Compound	Symmetry	System	Method	Work function [eV]	measured
LaScSb	I4/mmm, #139	(101) facet, outermost layer a half-occupied layer of La, subsurface Sb	r2SCAN+rVV10	3.24	-
A-site-ordered perovskite YCu3Mn4O12	-	(100) facet, outermost layer 2 O, subsurface 2 O and 4 Mn	r²SCAN	5.90	-
La2Au3Ga4Al	P-4m2	(112) surface, ending in AuGa over La2AuGa2Al	r²SCAN	3.89	-
LiAlSi	F-43m, #216	(311) facet, outermost layer a half-occupied layer of Si, subsurface Al	r²SCAN	4.24	-
colusite Cu13Ge3MoS16	-	(110) facet, outermost layer a half-occupied layer of Cu3GeS4, subsurface Cu3GeS4 and Cu4MoS4	r²SCAN	5.38	-
Sr2Mg3Cu2	C2/m, #12	(001) facet, outermost layer Cu, subsurface Sr	r²SCAN	2.63	-
TaSi2	I4/mmm	(001) surface, ending in Si over Ta	r²SCAN	4.15	TaSi2 (P6422): work function = 4.75 eV
IrIn2	Fddd, #70	(001) facet, outermost layer 2 In, subsurface In	r²SCAN	4.36	-
FeGaAl	Pmmm, #47	(010) facet, outermost layer FeAl, subsurface Ga	r²SCAN	4.84	-
MnNi6Ge	P4/mmm	(001) surface, ending in 4 Ni over MnNi2Ge	r²SCAN	4.75	-
Ho2NiSn6	Cmmm	(001) surface, ending in half a plane of Ho2Sn2 over NiSn4	r²SCAN	3.41	-
rock-salt HfN	Fm-3m	(110) surface, ending in HfN over HfN	r²SCAN	3.78	HfN (Fm-3m): work function = 3.7 eV